First-principles data

## CeClSe [No. 129]
PBEsol results
lattice constant a: 4.253 Å
lattice constant c: 7.684 Å
D_calc: 6.082 g/cm³
nearest-neighbor distance averaged over all atoms: 2.927 Å
avg. distance from Cl to its 8 NNs: 2.966 Å

## hexagonal tungsten monocarbide [No. 187]
r2SCAN results
lattice constant a: 2.917 Å
lattice constant c: 2.840 Å
D_calc: 15.54 g/cm³
nearest-neighbor distance averaged over all atoms: 2.203 Å
avg. distance from W to its 6 NNs: 2.203 Å
lab value: a = 2.9, c = 2.8 Å (hexagonal), density 15.7 g/cm³ (α, hexagonal, 293 K)

## CaPd2GeSi [I4mm]
r2SCAN results
lattice constant a: 4.232 Å
lattice constant c: 10.04 Å
D_calc: 6.527 g/cm³
nearest-neighbor distance averaged over all atoms: 2.589 Å
avg. distance from Ge to its 5 NNs: 2.513 Å

## intermetallic Ta5VAu2 [No. 115]
r2SCAN results
lattice constant a: 5.186 Å
lattice constant c: 5.135 Å
D_calc: 16.23 g/cm³
nearest-neighbor distance averaged over all atoms: 2.646 Å
avg. distance from Au to its 12 NNs: 2.890 Å

## intermetallic V5Pd [No. 123]
r2SCAN results
lattice constant a: 3.002 Å
lattice constant c: 9.026 Å
D_calc: 7.374 g/cm³
nearest-neighbor distance averaged over all atoms: 2.563 Å
avg. distance from V to its 8 NNs: 2.586 Å

## antifluorite dimagnesium silicide
PBEsol results
lattice constant a: 6.325 Å
D_calc: 2.014 g/cm³
nearest-neighbor distance averaged over all atoms: 2.739 Å
avg. distance from Mg to its 4 NNs: 2.739 Å
lab value: a = 6.338 Å, density 1.94 g/cm³ (fluorite, 293 K)

## CrFeIr2 [Pmm2]
r2SCAN results
lattice constant a: 2.657 Å
unit-cell parameter b: 4.134 Å
lattice constant c: 4.551 Å
D_calc: 16.35 g/cm³
nearest-neighbor distance averaged over all atoms: 2.529 Å
avg. distance from Ir to its 12 NNs: 2.616 Å

## dysprosium orthovanadate (DyVO4) [No. 141]
PBEsol results
lattice constant a: 7.126 Å
lattice constant c: 6.242 Å
D_calc: 5.814 g/cm³
nearest-neighbor distance averaged over all atoms: 1.808 Å
avg. distance from V to its 4 NNs: 1.711 Å
lab value: a = 7.09, c = 6.27 Å (ZrSiO4 type)